Crystal, Symmetry, Case, Method, Remark, Result, experiment
SrNiTeO₆, "P312, No. 149", biaxially strained by +3.6% in the (0001) plane, r2SCAN+rVV10, -, strain energy 28.40 meV atom⁻¹; average in-plane stress (σxx + σyy)/2 (tensile > 0) 9.401 GPa, -
BaAlGaSiSe₆, "P1, No. 1", -, r2SCAN+D3(BJ)-ATM, -, me* 0.44 m₀, -
ScZnGaGe, "Pmmm, No. 47", -, WC+SOC, -, electronic density of states near the Fermi level (within about 0.2 eV) 0.411 states/eV per atom; mean magnitude of the group velocity on the Fermi surface 6.406 10⁵ m/s, -
SrAg₂Sn₃, "P6/mmm, No. 191", -, DFT (PBEsol), -, ΔEf -0.26 eV/atom, -
CuAgGa₂Se₂Te₂, "P1, No. 1", lattice parameters set to CuAgAl₂Se₂Te₂ values, hybrid DFT (HSE06), -, calculated electronic band gap 1.24 eV, -
K₂AuH₅, "I4mm, No. 107", -, PBEsol+D3, -, volume per atom 16.1 Å3/atom, -
TiTaAlC, "P6̄m2, No. 187", -, LDA+SOC, doubtful: it includes the strain energy of another functional's geometry, ΔEf -0.70 eV/atom, -
Y2Cu2Te, P-6m2, -, DFT (r2SCAN), -, "bulk resistivity × MFP, c direction 64.78 10⁻¹⁶ Ω m²", -
CsBeCl₃, "Cmc2₁, No. 36", -, DFT (PBEsol), -, ΔEf -1.78 eV/atom, -
VWRhNi, "Pmmm, No. 47", lattice parameters set to VWRhPt values, DFT-LDA, -, total magnetic moment per atom 0.00 μB per atom, -
L21 MnPd₂In, -, biaxially strained by +1.5% in the (001) plane, SOGGA, without LO-TO splitting, maximum zone-center phonon frequency (no LO-TO splitting) 198 cm⁻¹, -
LaRhAs, "I4₁md, No. 109", -2.25% biaxial (001) strain at constant perpendicular cell length, SOGGA, -, electronic density of states near the Fermi level (within about 0.2 eV) 0.529 states/eV per atom; strain energy 17.07 meV atom⁻¹; average in-plane stress (σxx + σyy)/2 (tensile > 0) -5.948 GPa, -
ScYAlN3, P-3m1, -, DFT (PBEsol), -, volume per atom 11.2 Å3/atom, -
CsNbO₃, "R3m, No. 160", -, WC, -, me* 1.59 m₀, -
Ti3Zr3Au2, R32, -, DFT (r2SCAN), -, intrinsic resistivity at 300 K 49.2 μΩ-cm, -
ordered Al₀.₅In₀.₅O, "I4mm, No. 107", uniaxial strain ∥ [110]: -2%, DFT (r2SCAN), -, "strain energy 5.412 meV atom⁻¹; uniaxial stress (+ tensile, − compressive) -5.833 GPa", -
β-PbO₂, -, uniaxial strain ∥ [100]: +0.75%, SOGGA, -, volume per atom 14.1 Å3/atom, unstrained PbO2 (P42/mnm): volume 13.88 Å³/atom (diffraction)
YPd, "Cmcm, No. 63", uniaxial strain ∥ [010]: +2.4%, MEAM (force field), -, lowest zone-center optical phonon frequency (negative if imaginary) 37.80 cm⁻¹, -
Y₆P₃TeS₂, "C2/m, No. 12", -, hybrid DFT (HSE06), -, volume per atom 23.2 Å3/atom, -
Sr₂SbSnBi, "P2₁/m, No. 11", -, rev-vdW-DF2, -, calculated electronic band gap 0.00 eV, -
Ru₃Pt, "Pm3̄m, No. 221", -, DFT (PBEsol), -, "electronic density of states near the Fermi level (within about 0.4 eV) 1.024 states/eV per atom; GH 210.4 GPa; Young's modulus (Voigt–Reuss–Hill average) 522.3 GPa; highest Gamma-point phonon wavenumber of the calculated cell 194.1 cm⁻¹; mixing enthalpy (reference states: Pt and Ru, both in space group Fm3̄m) -32.39 meV atom⁻¹; VRH Poisson's ratio 0.241", -
CuAlTe₂, "R3m, No. 160", uniaxial strain ∥ [11̄00]: +1.5%, hybrid DFT (HSE06), without LO-TO splitting, maximum zone-center phonon frequency (no LO-TO splitting) 384 cm⁻¹, -
Pb₂CdSe₃, "P3̄m1, No. 164", -, DFT-LDA, -, K0 65 GPa, -
Cu3P2, P-4m2, -, MACE-MPA-0 (machine-learned potential), -, lowest zone-center optical phonon frequency (negative if imaginary) 49.06 cm⁻¹, -
Rh5Zn, P4/mmm, -, DFT (PBEsol), -, K0 255 GPa, -
PtAu, "R3̄m, No. 166", lattice parameters set to PtPd values, DFT (PBEsol), -, calculated electronic band gap 0.00 eV, "unstrained Au0.5Pt0.5 (alloy): band gap 0 eV (metallic, no gap)"
KCuSe, "Cmcm, No. 63", lattice parameters set to KCuS values, DFT (r2SCAN), -, lowest zone-center optical phonon frequency (negative if imaginary) 31.75 cm⁻¹; mean high-frequency relative permittivity 3.982; mean long-wavelength refractive index 1.995, -
Ti₄CoSi, "I422, No. 97", -, hybrid DFT (HSE06), doubtful: it includes the strain energy of another functional's geometry, ΔEf -0.31 eV/atom, -
Sc₄OSe₃, "Cmmm, No. 65", lattice parameters set to Sc₄CSe₃ values, DFT (PBEsol), "doubtful: the average over energy may be far from the value at the Fermi level itself, and can even change the other way", electronic density of states near the Fermi level (within about 0.2 eV) 0.439 states/eV per atom, -
A7 Sb, -, biaxially strained by +1% in the (112̄0) plane, DFT (r2SCAN), -, strain energy 1.280 meV atom⁻¹; average in-plane stress (σxx + σyy)/2 (tensile > 0) 0.638 GPa, -
Sc₃HfSn₂C₂, "P3m1, No. 156", -, DFT (r2SCAN), -, electronic density of states near the Fermi level (within about 0.2 eV) 0.324 states/eV per atom, -
Pb₅SnS₄Se₂, "P3̄m1, No. 164", -, SevenNet-l3i5 (machine-learned potential), -, ΔEf -0.52 eV/atom, -